DFT results

1. bcc aluminum: GGA-PBEsol density of states within about 0.2 eV of the Fermi energy 0.418 states/eV per atom, ΔE relative to P63/mmc 84.13 meV atom⁻¹
2. orthorhombic MoWO5 [Amm2, no. 38], ε_biax = +3.6% in the (001) plane: revTPSS density of states within about 0.2 eV of the Fermi energy 0.477 states/eV per atom
3. hexagonal close-packed tantalum: DFT-LDA density of states within about 0.2 eV of the Fermi energy 1.192 states/eV per atom, Fermi-surface average of vF 5.446 10⁵ m/s
4. Pb2SiC [Pmm2]: SCAN density of states within about 0.2 eV of the Fermi energy 0.321 states/eV per atom, Fermi-surface average of vF 8.810 10⁵ m/s
5. tetragonal SnInCu [I4mm, no. 107]: r2SCAN+rVV10 (remark: doubtful) density of states within about 0.2 eV of the Fermi energy 0.452 states/eV per atom, Fermi-surface average of vF 10.28 10⁵ m/s
6. NiSe [F-43m], on the lattice of CuSe: GGA-PBEsol density of states within about 0.2 eV of the Fermi energy 1.115 states/eV per atom, Fermi-surface average of vF 4.828 10⁵ m/s, shear modulus (VRH average) 16.79 GPa, VRH-averaged elastic modulus E 46.34 GPa, elastic stiffness constant C11 80.70 GPa, elastic stiffness constant C12 56.36 GPa
7. tetragonal Ti2Ge2TeO [P4mm, no. 99]: r²SCAN (remark: doubtful) density of states within about 0.2 eV of the Fermi energy 0.210 states/eV per atom
8. cubic WHf [Pm-3m, no. 221]: GGA-PBE density of states within about 0.2 eV of the Fermi energy 1.567 states/eV per atom, Fermi-surface average of vF 5.008 10⁵ m/s
9. orthorhombic Sn2Ni2Cu3Ag [Amm2, no. 38], ε_biax = -1.5% in the (010) plane: GGA-PBE density of states within about 0.2 eV of the Fermi energy 0.457 states/eV per atom, strain energy per atom 3.194 meV atom⁻¹, mean in-plane normal stress in the tension-positive convention -2.022 GPa
10. Ta2SiGe [Pmmm], at 6 GPa: GGA-PBE density of states within about 0.2 eV of the Fermi energy 0.417 states/eV per atom, Fermi-surface average of vF 7.941 10⁵ m/s
11. monoclinic FeAu3 [C2/m, no. 12]: WC density of states within about 0.2 eV of the Fermi energy 0.687 states/eV per atom, Fermi-surface average of vF 4.120 10⁵ m/s, spin polarization near the Fermi level -60.63 %, largest single-site spin moment (m_max) 2.949 Bohr magnetons; vs lab value: FeAu3 (alloy, Fm-3m): ordered moment = 3 μB (for Fe, SQUID magnetometry)
12. hexagonal WTaSe4 [P-6m2, no. 187]: LAK density of states within about 0.2 eV of the Fermi energy 0.389 states/eV per atom
13. trigonal Pt2HfSe6 [P-3m1, no. 164]: vdW-DF density of states within about 0.2 eV of the Fermi energy 0.113 states/eV per atom
14. FeNiGe [P63/mmc], +1.6% biaxial strain in the (11-20) plane: LDA (VWN) density of states within about 0.2 eV of the Fermi energy 1.099 states/eV per atom, spin polarization near the Fermi level -53.60 %, largest single-site spin moment (m_max) 2.212 Bohr magnetons
15. HfTiSiGe [Pmm2], at 6 GPa: GGA-PBEsol density of states within about 0.2 eV of the Fermi energy 0.521 states/eV per atom
16. TaMo3S8, sheet: GGA-PBEsol density of states within about 0.2 eV of the Fermi energy 0.306 states/eV per atom